{"formula": "(102) AgCuAl₂S₄ surface", "sg": "#121", "xc": "r2SCAN", "IP [eV]": 5.70}
{"formula": "CaSnO3", "sg": "Cmcm", "case": "(130) surface", "xc": "r2SCAN", "IP [eV]": 4.98, "expt.": "CaSnO3 (Pnma): ionisation energy = 8.207 eV (film, 17 nm, in situ UPS)"}
{"formula": "(010) ZnIn₂Ga₂As₄Te surface", "sg": "#8", "xc": "r2SCAN+rVV10", "IP [eV]": 5.14}
{"formula": "CsGaBr4", "sg": "Pna21", "case": "(010) surface", "xc": "r2SCAN", "IP [eV]": 7.35}
{"formula": "wulfenite (PbMoO₄)", "sg": "#88", "case": "(101) slab", "xc": "r2SCAN", "IP [eV]": 6.19}
{"formula": "(110) CaSb₂O₄ surface", "sg": "#135", "xc": "r2SCAN", "IP [eV]": 5.88}
{"formula": "Cs2LiAsO3", "sg": "P21/m", "case": "(100) surface", "xc": "r2SCAN", "IP [eV]": 3.09}
{"formula": "Ga3N2O2F11", "sg": "C2/c", "case": "(100) surface", "xc": "r2SCAN", "IP [eV]": 7.97}
{"formula": "2H-WS2", "sg": "P63/mmc", "case": "(0001) surface", "xc": "r2SCAN+D4", "IP [eV]": 5.51, "expt.": "WS2 (R3m): ionisation energy = 5.74 eV (film, 1 layer)"}
{"formula": "(112̄) BaSi(PO₄)₂ surface", "sg": "#12", "xc": "r2SCAN", "IP [eV]": 7.49}
{"formula": "(001) Cd₆InSb₄I₃ surface", "sg": "#119", "xc": "r2SCAN+rVV10", "IP [eV]": 5.27}
{"formula": "SbAsTe3", "sg": "Pnma", "case": "(001) surface", "xc": "r2SCAN+rVV10", "IP [eV]": 4.97}
{"formula": "(123) Cs₂Zn₃Te₄ surface", "sg": "#72", "xc": "r2SCAN", "IP [eV]": 4.73}
{"formula": "LiIn2AsS2", "sg": "I-4m2", "case": "(001) surface", "xc": "r2SCAN", "IP [eV]": 4.78}
{"formula": "(100) Li₂BaW₂O₈ surface", "sg": "#15", "xc": "r2SCAN", "IP [eV]": 7.31}
{"formula": "CaLaAgS3", "sg": "Pnma", "case": "(101) surface", "xc": "r2SCAN", "IP [eV]": 5.44}